Simulation summary

chalcopyrite AgAlSe2 in I-42d (at 1.5 GPa) was studied in r2SCAN meta-GGA, where its unit-cell edge length a equals 5.963 Å, its c-axis length equals 10.81 Å, its D_calc equals 5.058 g/cc, its average distance from each atom to its closest neighbor equals 2.446 Å, its min. Se–1NN distance equals 2.382 Å and its longest Se bond length in the first coordination shell equals 2.639 Å. In experiments on AgAlSe2 (I-42d) at ambient pressure, a = 5.968 Å. In experiments on AgAlSe2 (chalcopyrite, I-42d) at ambient pressure, the density is 5.07 g/cm³ (X-ray).
Within DFT (PBEsol), Cd2Zn3S2Se3 in R3m, no. 160 is found to have a hole conductivity effective mass (directional harmonic mean) of 0.295 m_0, a polycrystalline shear modulus in the Voigt-Reuss-Hill approximation of 23.04 GPa, an E_VRH of 61.54 GPa, a C11 of 96.53 GPa and a C12 of 44.69 GPa.
Within HISS, Ni2PdSn in Cmcm (on the lattice of Ni2AuSn) is found to have a N(E) within ~0.2 eV of E_F of 0.375 states/eV per atom.
ordered InSe0.5S2.5 in P1, no. 1 was studied in r2SCAN+D3(BJ), where its D_calc equals 3.790 g/cc, its average distance from each atom to its closest neighbor equals 2.282 Å, its unit-cell edge length a equals 3.956 Å, its lattice constant b equals 6.690 Å, its c-axis length equals 8.666 Å and its avg. distance from Se to its 2 NNs equals 2.242 Å.
KMg4Sb3 in R-3m, no. 166 (+1% biaxial strain in the (0001) plane) was studied in DD-r2SCANH, where its computed energy gap equals 1.51 eV.
Within r2SCAN meta-GGA, Hf2Pb in I4/mcm, no. 140 is found to have a N(E) within ~0.2 eV of E_F of 0.348 states/eV per atom.
CdB2GeO6 in R-3 was studied in DFT (PBEsol), where its bulk modulus equals 159 GPa.
ordered In0.2Al0.8N in I-4, no. 82 was studied in r2SCAN0, where its computed energy gap equals 5.20 eV. In experiments on In0.2Al0.8N (alloy, P63mc), the band gap is 4.24 eV (film, along c, 300 K, spectroscopic ellipsometry).
Within PET-MAD-S 1.6 (machine-learned potential), Y2ScGaN4 in Pmmm, no. 47 is found to have a volume per atom of 12.8 A^3/atom.
Within TM, KAlO2 in Pna21 is found to have a formation energy per atom of -2.63 eV per atom. Experimentally, KAlO2 (Pbca) has a formation enthalpy of -1141 kJ/mol, or -2.956 eV/atom (298 K).
Cu2Ag2In in Cm, no. 8 was studied in HSE06 hybrid DFT, where its computed energy gap equals 0.00 eV.
ScIn3GaN5 in R3m was studied in DFT (PBEsol), where its C13 equals 90.75 GPa, its C33 equals 263.8 GPa, its C44 equals 43.18 GPa, its ν (Hill average) equals 0.336, its aggregate compressional wave velocity V_P equals 5.941 km s⁻¹ and its shear sound speed (polycrystalline) equals 2.953 km s⁻¹.
ReB2 in R-3m, no. 166 was studied in r2SCAN meta-GGA, where its unit-cell edge length a equals 2.965 Å, its c-axis length equals 20.98 Å, its D_calc equals 12.96 g/cc, its average distance from each atom to its closest neighbor equals 1.913 Å, its min. Re–1NN distance equals 2.166 Å and its longest Re bond length in the first coordination shell equals 2.475 Å. Measurements on ReB2 (hexagonal, P63/mmc) find a density of 12.68 g/cm³ (theoretical density).
Sr2RuH6 in Fm-3m (+3% biaxial strain in the (001) plane) was studied in r2SCAN meta-GGA, where its D_calc equals 4.092 g/cc, its average distance from each atom to its closest neighbor equals 1.942 Å, its min. Ru–1NN distance equals 1.719 Å, its longest Ru bond length in the first coordination shell equals 1.721 Å and its lattice strain perpendicular to the (001) planes equals -1.254 %. As measured, unstrained Sr2RuH6 (fluorite-type metal lattice, Fm-3m) has a density of 4.25 g/cm³.
Within mTASK, InAl2P3 in I-4m2, no. 119 is found to have a computed energy gap of 2.77 eV.
Within r2SCAN+D3(BJ), MgZnO2 in P-6m2 (at 3 GPa) is found to have a computed minimum direct band gap of 2.615 eV. As measured, MgZnO2 (alloy, P63mc) has a band gap of 4.5 eV (film).